Compound  Symmetry  Case  Theory  Remark  Result  observed
monoclinic ordered TaSe2.25S0.75  Pm  -  rev-vdW-DF2  -  electronic density of states near the Fermi level (within about 0.4 eV) 0.225 states/eV per atom; TaSe3–TaS3 mixing energy (P21/m endmembers as reference) 5.880 meV per atom  -
monoclinic Hg3STe2  Cm  neutral vacant sulfur site (Va_S), 36-atom cell  PBE0  -  calculated largest energy gap near the Fermi level 1.561 eV; calculated highest occupied to lowest unoccupied eigenvalue gap 1.561 eV  -
Pt3Al  I4/mcm  Bi substituting for Al, 1 in 8  HSE12s  -  electronic density of states near the Fermi level (within about 0.4 eV) 0.407 states/eV per atom  -
InSiTe3  -  isolated sheet  HISS  -  EA 4.25 eV  -
monoclinic ordered In0.5Ga0.5Te0.25Se0.5S0.25  Pm  -  r2SCAN+D3(BJ)  -  ρ_calc 5.113 g cm⁻³; mean nearest-neighbor separation 2.491 angstrom; cell parameter a 6.777 angstrom; length of lattice vector b 3.894 angstrom; c-axis lattice parameter 8.723 angstrom; conventional unit-cell parameter β 104.4 degrees  -
rhombohedral ordered In0.8Al0.2P0.2Sb0.8  R3m  neutral phosphorus antisite on the indium site (P_In) (site 2 of 4), 30-atom cell  DFT-PBEsol  doubtful: the average over energy may be far from the value at the Fermi level itself, and can even change the other way  electronic density of states near the Fermi level (within about 0.4 eV) 0.111 states/eV per atom  -
hexagonal barium aluminum oxide (BaAl2O4)  P6_322  zirconium on the aluminum site (Zr_Al), 1 in 12  DFT-HSE06  -  calculated largest energy gap near the Fermi level 4.018 eV; calculated highest occupied to lowest unoccupied eigenvalue gap 1.089 eV; total magnetic moment per cell 1 μ_B; maximum site-projected spin moment 0.058 μ_B  BaAl2O4 (P63): optical gap = 6.5 eV (roughly, at 10 K, by ultraviolet excitation spectroscopy, on a powder)
cubic lithium tungsten fluoride (LiWF6)  Fm-3m  calcium on the lithium site (Ca_Li), 1 in 4  DFT-r2SCAN  doubtful: the average over energy may be far from the value at the Fermi level itself, and can even change the other way  electronic density of states near the Fermi level (within about 0.4 eV) 0.928 states/eV per atom  -
hexagonal titanium cobalt germanide (Ti2Co3Ge)  P6_3/mmc  (10-10) facet, 8.3 Å film  HISS  -  workfunction 4.02 eV  -
Ti3Mo2Zn intermetallic  -  film with its surfaces parallel to the (101) planes, about 9 Å thick ({310} on the underlying cubic axes)  SCAN+rVV10  -  electronic density of states near the Fermi level (within about 0.2 eV) 1.040 states/eV per atom  -
tetragonal Co3Ni4Al7 intermetallic  P4mm  iron on the aluminum site (Fe_Al) (site 1 of 7), 7.14% Fe  DFT-PBEsol  -  electronic density of states near the Fermi level (within about 0.4 eV) 0.596 states/eV per atom; spin polarization ratio near the Fermi energy -14.92 %; total magnetic moment per cell 2.854 μ_B; maximum site-projected spin moment 2.687 μ_B  -
trigonal silver lead oxide (Ag5Pb2O6)  P-31m  neutral vacant silver site (Va_Ag) (6-fold site), 26-atom cell  DFT-r2SCAN  -  electronic density of states near the Fermi level (within about 0.4 eV) 0.068 states/eV per atom  -
tetragonal manganese nitride (MnN)  I4/m  (110) facet, 15.8 Å film  HSE12  doubtful  calculated smallest direct gap 0.466 eV  -
monoclinic ordered PbSnTe1.25Se0.75  Cm  -  r2SCAN+rVV10  -  heat of formation -0.41 eV/atom  -
hexagonal Hf3C2Si  P6_3/mmc  germanium on the silicon site (Ge_Si), 12.5% Ge  DFT-PBEsol  -  electronic density of states near the Fermi level (within about 0.4 eV) 0.262 states/eV per atom  -
monoclinic Na3AgAl2B2S8  C2  -  DSH  -  energy at which optical absorption first reaches 10 per micrometre 5.147 eV; power reflection coefficient at 589 nm 14.41 %; refractive index at a wavelength of 589 nm 2.224; 589 nm extinction coefficient 0.000; refractive index at a wavelength of 193 nm 3.170; 193 nm extinction coefficient 0.807  -
monoclinic ordered HgS0.6Se0.4(100) slab  C2  18.9 Å film  TM  -  valence band maximum below the vacuum level 5.71 eV  -
ZrI2Cl  Amm2  neutral I vacancy (site 3 of 3), 32-atom cell, from the pure elements  BEEF-vdW  doubtful: it includes the strain energy of another functional's geometry  formation energy E_f 3.05 eV  -
SrZnBiF  P4/nmm  Si substituting for Bi, 1 in 8  DFT-r2SCAN  -  cell parameter a 4.312 angstrom; c-axis lattice parameter 9.618 angstrom; average distance from the impurity site to the 4 nearest atoms 2.486 angstrom; atomic volume change ΔΩ/Ω0 -1.851 %  -
Ti2Nb4Mo8AlAg  C2/m  -  MS-B86bl  doubtful: the average over energy may be far from the value at the Fermi level itself, and can even change the other way  electronic density of states near the Fermi level (within about 0.4 eV) 0.970 states/eV per atom  -
YSi2  P6/mmm  (10-11) surface, 13.1 Å film  HISS  -  calculated energy gap 0.00 eV  bulk YSi2 (phase not stated): band gap = 0 eV (metallic, no gap)
tetragonal scandium hafnium nitride (ScHfN2)  P4/mmm  lead on the hafnium site (Pb_Hf), 1 in 8  mBEEF  -  electronic density of states near the Fermi level (within about 0.4 eV) 0.186 states/eV per atom  -
hexagonal rubidium scandium telluride (RbScTe2)  P6_3/mmc  (11-20) facet, 8.5 Å film  HISS+SOC  -  EA 2.47 eV  -
CdZnTe2  Pmc21  (110) surface, 3.8 Å film  PBEsol+D3(BJ)  -  EA 3.55 eV  -